DFT results

Task: estimate the r2SCAN result for an isolated sheet of GaIn$_3$S$_4$ (biaxial strain ε$_∥$ = -1%).
Answer: computed E$_{gap}$ 2.55 eV

Q: What does PBEsol give for Ge$_6$SiSn (space group Cm) (-3% (001) biaxial strain)?
A: The electronic density of states near the Fermi level (within about 0.2 eV) is 0.061 states/eV per atom, the strain energy is 19.06 meV/atom and the average in-plane stress (tensile positive) is -4.341 GPa.

Q: What does PBE give for marcasite iron ditelluride (remark: doubtful)?
A: The electronic density of states near the Fermi level (within about 0.2 eV) is 0.146 states/eV per atom.

Task: estimate the PBE result for Sc2InN3 (space group C2/m) (+0.8% biaxial strain in the (001) plane).
Answer: strain energy 1.503 meV/atom and average in-plane stress (tensile positive) 2.671 GPa

Task: estimate the PBEsol result for A15 AuTa$_3$ (+1.5% (001) biaxial strain).
Answer: mean atomic volume 17.7 Å³ per atom
Measurements on unstrained AuTa3 (Pm-3n) find a volume of 17.78 Å³/atom (diffraction).

Task: estimate the PBEsol result for In$_2$PSb (space group P$\bar{4}$m2).
Answer: formation energy from the elements -0.09 eV/atom

Task: estimate the LDA result for Ga3Al2As4Sb (space group R3m) (+2.4% biaxial strain in the (0001) plane).
Answer: mean atomic volume 24.2 Å³ per atom

Task: estimate the r2SCAN result for CsF$_6$GeNa (space group F$\bar{4}$3m) (in the NaTlGeF$_6$ lattice).
Answer: computed E$_{gap}$ 6.99 eV

Q: What does PBE give for CrKO$_3$Sb (space group Imm2)?
A: The net magnetic moment μ is 0.50 Bohr magnetons per atom.

Q: What does PBEsol give for MgCu2-type Al$_2$Sr?
A: The lowest zone-center optical phonon frequency (negative if imaginary) is 131.2 1/cm.

Task: estimate the PBE+U result for RbMnSb (space group P4/nmm) (on the lattice of CsMnSb).
Answer: net magnetic moment μ 0.00 Bohr magnetons per atom

Q: What does SevenNet-0 (machine-learned potential) give for C$_2$O$_8$PbSi (space group P3m1) (remark: without LO-TO splitting)?
A: The highest-frequency Γ mode without LO–TO splitting is 1560 1/cm.